First-principles data

HgNdCsSe3 (Cmcm) by HSE (remark: 4f levels left out) => calculated smallest direct gap 2.26 eV
MnCd3Te4 (Pmm2) by HSE => calculated smallest direct gap 1.93 eV
Al2VO5 (C2/c) by r²SCAN+U => calculated smallest direct gap 1.69 eV
hexagonal YSF by HSE => calculated smallest direct gap 4.37 eV
WZnSrBaO6 (F-43m) by HSE => calculated smallest direct gap 4.65 eV, crystal density 7.29 g/cm³, energy relative to competing phases 16 meV atom⁻¹; vs experiment: WZnSrBaO6 (Fm-3m): band gap = 3.5 eV (powder, 295 K, diffuse reflectance)
Zn2Na2O3 (P21/c) by HSE => calculated smallest direct gap 2.72 eV
NbTmCa2O6 (Imm2) by HSE (remark: 4f levels left out) => calculated smallest direct gap 4.66 eV
Mg3SeS2 (P-3m1) by HSE => calculated smallest direct gap 3.87 eV, crystal density 3.24 g/cm³, energy relative to competing phases 17 meV atom⁻¹